With PET-MAD-S 1.6 (machine-learned potential), we obtain for La1 Pb2 Sn1 in P4/mmm, No. 123 an elastic stiffness c44 of 15.80 GPa, a ν_VRH of 0.341, a polycrystalline longitudinal elastic wave velocity vl of 2.533 km/s, a transverse elastic wave velocity in the polycrystal of 1.244 km/s and a Debye temperature from elastic wave velocities of 135.0 K.

Calculations on Fe1 La1 O2 S1 in P4/mmm, No. 123 with PET-OMat-S (machine-learned potential) yield an elastic stiffness c44 of 29.83 GPa, a ν_VRH of 0.306, a polycrystalline longitudinal elastic wave velocity vl of 5.864 km/s, a transverse elastic wave velocity in the polycrystal of 3.101 km/s and a Debye temperature from elastic wave velocities of 415.6 K.

With SevenNet-0 (machine-learned potential), we obtain for Nb2TiO6 in P-3m1 an elastic stiffness c44 of 103.3 GPa, a ν_VRH of 0.346, a polycrystalline longitudinal elastic wave velocity vl of 7.018 km/s, a transverse elastic wave velocity in the polycrystal of 3.407 km/s and a Debye temperature from elastic wave velocities of 525.9 K.

Calculations on Mo1 N2 Zr1 in R-3m, No. 166 with PET-OMat-S (machine-learned potential) yield an elastic stiffness c44 of 185.7 GPa, a ν_VRH of 0.381, a polycrystalline longitudinal elastic wave velocity vl of 6.902 km/s, a transverse elastic wave velocity in the polycrystal of 3.030 km/s and a Debye temperature from elastic wave velocities of 457.6 K.

With PET-MAD-S 1.6+D3(BJ) (machine-learned potential), we obtain for ordered InTe0.25Se0.5S0.25 in P3m1, No. 156 an elastic stiffness c44 of 10.31 GPa.

Calculations on ordered Mg0.2Hg0.8S in I-4m2, No. 119 (keeping the CdHg4S5 lattice) with MACE-MPA-0 (machine-learned potential) yield an elastic stiffness c44 of 25.15 GPa, a ν_VRH of 0.332, a polycrystalline longitudinal elastic wave velocity vl of 3.284 km/s, a transverse elastic wave velocity in the polycrystal of 1.646 km/s and a Debye temperature from elastic wave velocities of 183.3 K.

With PET-OMat-S (machine-learned potential), we obtain for FeCo4Ni3 in P-4m2 an elastic stiffness c44 of 141.0 GPa, a ν_VRH of 0.283, a polycrystalline longitudinal elastic wave velocity vl of 5.862 km/s, a transverse elastic wave velocity in the polycrystal of 3.227 km/s and a Debye temperature from elastic wave velocities of 482.6 K.

With PET-OMat-S (machine-learned potential), we obtain for ordered Mg0.2Cd0.4Zn0.4S in R3m, No. 160 an elastic stiffness c44 of 19.71 GPa, a ν_VRH of 0.328, a polycrystalline longitudinal elastic wave velocity vl of 4.756 km/s, a transverse elastic wave velocity in the polycrystal of 2.405 km/s and a Debye temperature from elastic wave velocities of 281.9 K.

Calculations on In5GaAs6 in P31m with PET-OMAD-S (machine-learned potential) yield an elastic stiffness c44 of 21.93 GPa, a ν_VRH of 0.297, an estimated Vickers hardness (empirical correlation) of 3.848 GPa, a polycrystalline longitudinal elastic wave velocity vl of 3.987 km/s, a transverse elastic wave velocity in the polycrystal of 2.143 km/s and a Debye temperature from elastic wave velocities of 236.7 K.

Calculations on Bi2O2Se in I4/mmm with PET-MAD-S 1.6 (machine-learned potential) yield an elastic stiffness c44 of 12.63 GPa.

Calculations on La2 O6 Pb1 Ti1 in R-3, No. 148 with MACE-MPA-0 (machine-learned potential) yield an elastic stiffness c44 of 30.27 GPa, a ν_VRH of 0.322, a polycrystalline longitudinal elastic wave velocity vl of 4.678 km/s, a transverse elastic wave velocity in the polycrystal of 2.399 km/s and a Debye temperature from elastic wave velocities of 321.9 K.

Calculations on Ga1 Sb1 in R-3m, No. 166 (external pressure of 2 GPa) with DFT (r2SCAN) yield an elastic stiffness c44 of 9.41 GPa.

Measurements on Pt (Fm-3m) find a C44 of 76.5 GPa (fcc). With DFT (r2SCAN), we obtain for Pt in Fm-3m, No. 225 an elastic stiffness c44 of 66.14 GPa.

With PET-MAD-S 1.6 (machine-learned potential), we obtain for Ge4C in I-4m2 an elastic stiffness c44 of 67.09 GPa, a ν_VRH of 0.251, an estimated Vickers hardness (empirical correlation) of 8.847 GPa, a polycrystalline longitudinal elastic wave velocity vl of 5.603 km/s, a transverse elastic wave velocity in the polycrystal of 3.230 km/s and a Debye temperature from elastic wave velocities of 408.2 K.

Calculations on Al1 Ga2 Sb3 in P3m1, No. 156 with DFT-PBE yield an elastic stiffness c44 of 25.36 GPa, a ν_VRH of 0.242, an estimated Vickers hardness (empirical correlation) of 4.283 GPa, a polycrystalline longitudinal elastic wave velocity vl of 4.132 km/s, a transverse elastic wave velocity in the polycrystal of 2.409 km/s and a Debye temperature from elastic wave velocities of 255.7 K.

Calculations on cubic RbPbI3 in Pm-3m with DFT (r2SCAN) yield an elastic stiffness c44 of 3.58 GPa, a ν_VRH of 0.308, a polycrystalline longitudinal elastic wave velocity vl of 2.445 km/s, a transverse elastic wave velocity in the polycrystal of 1.288 km/s and a Debye temperature from elastic wave velocities of 115.7 K.

With SevenNet-l3i5 (machine-learned potential), we obtain for Mo1 N2 Ti1 in P63/mmc, No. 194 an elastic stiffness c44 of 56.55 GPa.

With PET-MAD-S 1.6 (machine-learned potential), we obtain for C1 N2 Ti4 in I4/mmm, No. 139 an elastic stiffness c44 of 136.9 GPa, a ν_VRH of 0.221, a polycrystalline longitudinal elastic wave velocity vl of 8.807 km/s, a transverse elastic wave velocity in the polycrystal of 5.269 km/s and a Debye temperature from elastic wave velocities of 780.7 K.

Measurements on HfO2 (P21/c) find a Debye temperature of 484 K (polycrystal, from elastic constants, from sonic-resonance elastic moduli). Measurements on HfO2 (phase not stated) find a Poisson's ratio of 0.25 (bulk value). Calculations on cubic HfO2 with r2SCAN+rVV10 yield an elastic stiffness c44 of 76.41 GPa, a ν_VRH of 0.306, a polycrystalline longitudinal elastic wave velocity vl of 6.392 km/s, a transverse elastic wave velocity in the polycrystal of 3.378 km/s and a Debye temperature from elastic wave velocities of 512.3 K.

With PET-MAD-S 1.6 (machine-learned potential), we obtain for ordered Ta0.5Nb0.5Ru in P4/mmm, No. 123 (remark: doubtful: it relaxed to a cell whose proportions differ from the given one's by over 8%) an elastic stiffness c44 of 69.23 GPa.

With MACE-MPA-0 (machine-learned potential), we obtain for ordered MgS0.5Se0.25Te0.25 in P3m1, No. 156 an elastic stiffness c44 of 13.78 GPa, a ν_VRH of 0.345, a polycrystalline longitudinal elastic wave velocity vl of 4.922 km/s, a transverse elastic wave velocity in the polycrystal of 2.392 km/s and a Debye temperature from elastic wave velocities of 267.0 K.

Calculations on ordered Sc0.5In0.5N in P4/mmm, No. 123 with PET-MAD-S 1.6 (machine-learned potential) yield an elastic stiffness c44 of 134.7 GPa, a ν_VRH of 0.236, a polycrystalline longitudinal elastic wave velocity vl of 7.469 km/s, a transverse elastic wave velocity in the polycrystal of 4.390 km/s and a Debye temperature from elastic wave velocities of 633.1 K.

Experimentally, Al (Fm-3m) has a C44 of 28.2 GPa (300 K), a Poisson's ratio of 0.34 (face-centered cubic), a longitudinal speed of sound of 6.42 km/s (polycrystal, 295 K), a transverse speed of sound of 3040 m/s, or 3.04 km/s (298 K, rolled) and a Debye temperature of 398 K (representative value). Calculations on Al in Fm-3m with DFT-PBEsol yield an elastic stiffness c44 of 39.19 GPa, a ν_VRH of 0.314, a polycrystalline longitudinal elastic wave velocity vl of 6.827 km/s, a transverse elastic wave velocity in the polycrystal of 3.552 km/s and a Debye temperature from elastic wave velocities of 468.0 K.

Calculations on Br2 Li4 S2 Sr1 in P4/mmm, No. 123 with SevenNet-0+D3(BJ) (machine-learned potential) yield an elastic stiffness c44 of 8.93 GPa.

With MACE-MPA-0 (machine-learned potential), we obtain for Bi3 Ni4 Sb1 in P-6m2, No. 187 an elastic stiffness c44 of 58.29 GPa, a ν_VRH of 0.287, a polycrystalline longitudinal elastic wave velocity vl of 3.809 km/s, a transverse elastic wave velocity in the polycrystal of 2.083 km/s and a Debye temperature from elastic wave velocities of 257.2 K.

Calculations on ordered Sn0.5Ge0.5 in P3m1, No. 156 with DFT-PBEsol yield an elastic stiffness c44 of 22.90 GPa, a ν_VRH of 0.292, an estimated Vickers hardness (empirical correlation) of 3.651 GPa, a polycrystalline longitudinal elastic wave velocity vl of 3.855 km/s, a transverse elastic wave velocity in the polycrystal of 2.088 km/s and a Debye temperature from elastic wave velocities of 226.7 K.

Calculations on Co4 Fe3 Pt1 in I4/mmm, No. 139 with EAM (force field) (remark: doubtful: it relaxed to a cell whose proportions differ from the given one's by over 8%) yield an elastic stiffness c44 of 132.5 GPa, a ν_VRH of 0.343, a polycrystalline longitudinal elastic wave velocity vl of 5.441 km/s, a transverse elastic wave velocity in the polycrystal of 2.662 km/s and a Debye temperature from elastic wave velocities of 395.9 K.

Calculations on Ca1 Ge3 S2 Se2 in P4/mmm, No. 123 with PET-MAD-S 1.6 (machine-learned potential) yield an elastic stiffness c44 of 24.11 GPa.

Calculations on Al4 As1 In2 P1 Sb4 in P3m1, No. 156 with PET-OMAD-S+D3(BJ) (machine-learned potential) yield an elastic stiffness c44 of 20.54 GPa, a ν_VRH of 0.316, an estimated Vickers hardness (empirical correlation) of 3.538 GPa, a polycrystalline longitudinal elastic wave velocity vl of 4.288 km/s, a transverse elastic wave velocity in the polycrystal of 2.224 km/s and a Debye temperature from elastic wave velocities of 246.5 K.

Calculations on K1 Mg1 N2 Y1 in P-4m2, No. 115 with MACE-MPA-0 (machine-learned potential) yield an elastic stiffness c44 of 6.12 GPa and a ν_VRH of 0.294.

With PET-OMat-S (machine-learned potential), we obtain for beta-CaGe2 an elastic stiffness c44 of 37.32 GPa, a ν_VRH of 0.210, a polycrystalline longitudinal elastic wave velocity vl of 4.730 km/s, a transverse elastic wave velocity in the polycrystal of 2.866 km/s and a Debye temperature from elastic wave velocities of 326.7 K.

With PET-OMat-S+D3(BJ) (machine-learned potential), we obtain for Ga1 In2 Sb3 in I-4m2, No. 119 an elastic stiffness c44 of 28.62 GPa, a ν_VRH of 0.299, an estimated Vickers hardness (empirical correlation) of 3.100 GPa, a polycrystalline longitudinal elastic wave velocity vl of 3.581 km/s, a transverse elastic wave velocity in the polycrystal of 1.916 km/s and a Debye temperature from elastic wave velocities of 198.8 K.